First-principles data

crystal & space group & case & functional & remark & result & experiment \\
\hline
CuGeON & No. 26 & - & HSE06 hybrid DFT & - & calculated minimum direct energy gap 2.58 eV & - \\
RbNa2Ag3P2 & No. 166 & - & HSE06 hybrid DFT & - & calculated minimum direct energy gap 1.15 eV & - \\
CdInSbTe & No. 25 & - & r2SCAN+rVV10 & - & calculated minimum direct energy gap 0.30 eV & - \\
α-PbO2 & No. 60 & - & HSE06 hybrid DFT & - & calculated minimum direct energy gap 0.20 eV & - \\
GeSiO4 & No. 152 & - & r2SCAN meta-GGA & - & calculated minimum direct energy gap 5.34 eV & - \\
Te3SeO8 & P-1 & - & r2SCAN+rVV10 & - & calculated minimum direct energy gap 3.25 eV & - \\
AgCuAl2Te4 & No. 82 & - & r2SCANh & - & calculated minimum direct energy gap 2.18 eV; calculated E_gap with SO coupling 2.01 eV; crystallographic density Dx 5.28 g cm⁻³; signed distance to the hull of all other phases (positive above) 7 meV atom⁻¹ & - \\
CrTi3V8O28 & No. 148 & - & HSE06 hybrid DFT & - & calculated minimum direct energy gap 2.22 eV & - \\
CdInAsS & No. 29 & - & HSE06 hybrid DFT & - & calculated minimum direct energy gap 1.25 eV; calculated E_gap with SO coupling 1.16 eV & - \\
iridarsenite (IrAs2) & - & - & HSE06 hybrid DFT & - & calculated minimum direct energy gap 1.58 eV; calculated E_gap with SO coupling 1.30 eV & optical gap = 1.0 eV (298 K, approximate) \\
full-Heusler Fe2TiSi & - & - & r2SCANh & - & calculated minimum direct energy gap 1.75 eV; crystallographic density Dx 7.00 g cm⁻³; signed distance to the hull of all other phases (positive above) 73 meV atom⁻¹ & Fe2TiSi (full Heusler L2_1, Fm-3m): band gap = 0.4 eV (film, 300 K, optical absorption) \\
Sr3Lu4O9 & No. 146 & - & HSE06 hybrid DFT & - & calculated minimum direct energy gap 4.74 eV & - \\
Si7C & No. 215 & - & B3LYP & - & calculated minimum direct energy gap 1.27 eV; crystallographic density Dx 2.45 g cm⁻³; signed distance to the hull of all other phases (positive above) 271 meV atom⁻¹ & - \\
RuSi2 & No. 64 & - & r2SCANh & - & calculated minimum direct energy gap 1.24 eV; calculated E_gap with SO coupling 1.25 eV; crystallographic density Dx 6.31 g cm⁻³; signed distance to the hull of all other phases (positive above) -49 meV atom⁻¹ & - \\
KCaAsO4 & No. 148 & - & HSE06 hybrid DFT & - & calculated minimum direct energy gap 5.88 eV & - \\
RbBiO2 & No. 15 & - & HSE06+D3 & - & calculated minimum direct energy gap 2.96 eV; calculated E_gap with SO coupling 2.92 eV; crystallographic density Dx 6.80 g cm⁻³; signed distance to the hull of all other phases (positive above) -27 meV atom⁻¹ & - \\
melilite-type Dy2Be2GeO7 & - & - & HSE06 hybrid DFT & 4f levels left out & calculated minimum direct energy gap 6.31 eV & - \\
Ba6ZrO8 & Fm-3m & - & HSE06 hybrid DFT & - & calculated minimum direct energy gap 4.00 eV; calculated E_gap with SO coupling 3.92 eV & - \\
Sc2TeS2 & No. 71 & - & HSE06 hybrid DFT & - & calculated minimum direct energy gap 2.09 eV; calculated E_gap with SO coupling 1.46 eV & - \\
NaScGe2O6 & C2/c & - & HSE06 hybrid DFT & - & calculated minimum direct energy gap 5.67 eV & - \\
SnPO3F & No. 14 & - & HSE06 hybrid DFT & - & calculated minimum direct energy gap 4.45 eV & - \\
CsDyCdTe3 & No. 63 & - & HSE06 hybrid DFT & 4f levels left out & calculated minimum direct energy gap 2.26 eV; calculated E_gap with SO coupling 1.94 eV & - \\
GeSb2S4 & No. 160 & - & HSE06 hybrid DFT & - & calculated minimum direct energy gap 0.24 eV; calculated E_gap with SO coupling 0.13 eV & - \\
Cu2MgSiSeS3 & Cm & - & HSE06 hybrid DFT & - & calculated minimum direct energy gap 2.71 eV; calculated E_gap with SO coupling 2.70 eV & - \\
LiBeAs & No. 129 & - & r2SCAN+rVV10 & - & calculated minimum direct energy gap 1.73 eV & - \\
24R-SiC & No. 160 & - & HSE06 hybrid DFT & - & calculated minimum direct energy gap 3.80 eV & SiC (cubic, F-43m): smallest direct gap = 6.0 eV (300 K) \\
huntite-type TbAl3(BO3)4 & - & - & HSE06 hybrid DFT & 4f levels left out & calculated minimum direct energy gap 7.48 eV; calculated E_gap with SO coupling 7.41 eV & - \\
Cu2CdSiS4 & Pmn21 & - & HSE06 hybrid DFT & - & calculated minimum direct energy gap 2.38 eV; calculated E_gap with SO coupling 2.37 eV & band gap = 2.45 eV (orthorhombic), band gap = 2.45 eV (wurtz-stannite, 300 K, indirect) \\
MgZrN2 & I41/amd & - & HSE06 hybrid DFT & - & calculated minimum direct energy gap 1.60 eV; calculated E_gap with SO coupling 1.57 eV & - \\
orthorhombic Ru2Si3 & - & - & HSE06 hybrid DFT & - & calculated minimum direct energy gap 1.09 eV; calculated E_gap with SO coupling 1.08 eV & band gap = 0.7 eV (low-temperature, thermal gap, approximate), band gap = 0.7 eV (orthorhombic, resistivity vs temperature) \\
AgMg2InSe4 & Pmn21 & - & r2SCAN+rVV10 & - & calculated minimum direct energy gap 1.73 eV & - \\
Ruddlesden–Popper NaLaTiO4 & - & non-spin-polarized & r2SCAN meta-GGA & - & calculated minimum direct energy gap 3.12 eV & - \\